{"compound": "LiNGeO", "space_group": "R-3", "method": "MACE-MPA-0 (machine-learned potential)", "remark": "without LO-TO splitting", "highest optical phonon frequency at Γ [cm⁻¹]": 757}
{"compound": "monoclinic AgAuS4", "space_group": "P2/c, No. 13", "system": "(001)-plane biaxial strain: +3%, cell clamped out of plane", "method": "PBEsol", "remark": "doubtful: two programs disagree under PBEsol", "E_strain [meV per atom]": 10.10}
{"compound": "Y3CuSe6", "space_group": "P-1", "system": "+3% uniaxial strain along [001]", "method": "optB88-vdW", "DOS within ~0.2 eV of E_F [states/eV per atom]": 0.333}
{"compound": "rhombohedral B5Bi2P2Sb", "space_group": "R3m, No. 160", "system": "-1.2% equibiaxial strain in (11-20)", "method": "r2SCAN", "E_strain [meV per atom]": 4.130, "mean in-plane stress (negative in compression) [GPa]": -3.433}
{"compound": "cubic CoGeMn2", "space_group": "F-43m, No. 216", "system": "at 4 gigapascals", "method": "LDA", "net magnetization [μ_B/atom]": 0.7, "experimental value": "CoGeMn2 (F-43m) at ambient pressure: saturation moment per atom 0.7475 μB (polycrystal, 5 K, SQUID)"}
{"compound": "Zr2CoSi2", "space_group": "C2/m", "system": "+1.5% uniaxial strain along [001]", "method": "r2SCAN", "maximum distance from Co to its first-shell neighbors [Å]": 2.408, "average strain perpendicular to the loading direction [%]": -0.351}
{"compound": "MgCd2Hg2Te5", "space_group": "Imm2", "method": "HSE06", "calculated energy gap [eV]": 1.1}
{"compound": "hexagonal AuBaP", "space_group": "P-6m2, No. 187", "method": "PBEsol", "cell volume per atom [Å³/atom]": 25}
{"compound": "tetragonal Mo3NbTa2", "space_group": "I4/mmm, No. 139", "system": "I4/mmm-type order, 67% pairs of dissimilar atoms", "method": "PBEsol", "cell volume per atom [Å³/atom]": 16}
{"compound": "hexagonal InPbSb", "space_group": "P63mc, No. 186", "system": "(0001)-plane biaxial strain: +3%, cell clamped out of plane", "method": "HSE06", "calculated energy gap [eV]": 0.0}
{"compound": "wurtzite indium(III) arsenide", "system": "-0.8% equibiaxial strain in (10-10)", "method": "GFN1-xTB (tight binding)", "cell volume per atom [Å³/atom]": 28, "experimental value": "unstrained InAs (F-43m): volume 27.79 Å³/atom (diffraction)"}
{"compound": "monoclinic Co2PdSn4", "space_group": "C2/m, No. 12", "system": "(100)-plane biaxial strain: +1.6%, cell clamped out of plane", "method": "MACE-MPA-0 (machine-learned potential)", "E_strain [meV per atom]": 6.817, "mean in-plane stress (negative in compression) [GPa]": 3.458}
{"compound": "rhombohedral Fe9Hf2Sc", "space_group": "R-3m, No. 166", "system": "-1.5% uniaxial deformation along [0001]", "method": "PBEsol+DMFT", "largest lasting magnetic moment of any d shell in the paramagnetic regime [μ_B]": 1.133, "largest instantaneous d-electron local moment [μ_B]": 2.056, "quasiparticle mass enhancement 1/Z": 2.216}
{"compound": "BaGa2B2O7", "space_group": "Cmcm", "method": "RS-DDH", "calculated lowest direct band-gap energy E_dir [eV]": 7.314}
{"compound": "triclinic Cu2GeS3TeZn", "space_group": "P1, No. 1", "system": "P1-type order, 42% pairs of dissimilar atoms", "method": "PET-OMat-S (machine-learned potential)", "formation enthalpy [eV atom⁻¹]": -0.4}
{"compound": "tetragonal ordered CdSe0.2Te0.8", "space_group": "I-4, No. 82", "system": "+4.5% shear, axes [110] and [001]", "method": "r2SCAN", "average electron effective mass [m₀]": 0.09}
{"compound": "rhombohedral Rh3Y2Zr2", "space_group": "R-3m, No. 166", "system": "+0.5% equibiaxial strain in (0001)", "method": "r2SCAN", "DOS within ~0.2 eV of E_F [states/eV per atom]": 0.532, "E_strain [meV per atom]": 0.357, "mean in-plane stress (negative in compression) [GPa]": 0.668}
{"compound": "orthorhombic FeNi3", "space_group": "Pmmn, No. 59", "system": "-1% equibiaxial strain in (001)", "method": "HSE06", "DOS within ~0.2 eV of E_F [states/eV per atom]": 0.287, "electron spin polarization in an energy window around E_F [%]": -23.74, "maximum spin magnetic moment on a single atom [μ_B]": 3.385, "experimental value": "unstrained FeNi3 (phase not stated): ordered moment 2.97 μB (for Fe, ordered alloy, order about 0.9 assumed, neutron diffraction)"}
{"compound": "CaPdPO6", "space_group": "P312", "system": "-3.6% biaxial strain in the (0001) plane", "method": "TM", "cell volume per atom [Å³/atom]": 11}
{"compound": "monoclinic AuFO", "space_group": "C2/m, No. 12", "method": "PBEsol", "DOS within ~0.2 eV of E_F [states/eV per atom]": 0.788}
{"compound": "AgSmO2", "space_group": "R-3m", "method": "PBEsol", "DOS within ~0.2 eV of E_F [states/eV per atom]": 1.531, "mean Fermi velocity ⟨v_F⟩ [10⁵ m/s]": 0.556, "electron spin polarization in an energy window around E_F [%]": 100, "maximum spin magnetic moment on a single atom [μ_B]": 5.048}
{"compound": "rhombohedral Be2Cd5S6Se", "space_group": "R3m, No. 160", "method": "PBEsol", "cell volume per atom [Å³/atom]": 22}
{"compound": "orthorhombic CrFe2Si3", "space_group": "Cmmm, No. 65", "method": "MS-B86bl", "DOS within ~0.2 eV of E_F [states/eV per atom]": 0.309, "electron spin polarization in an energy window around E_F [%]": -1.21, "maximum spin magnetic moment on a single atom [μ_B]": 2.061}
{"compound": "orthorhombic HfNi2Ru4Zn", "space_group": "Amm2, No. 38", "system": "-1.5% equibiaxial strain in (001)", "method": "PBEsol", "cell volume per atom [Å³/atom]": 13}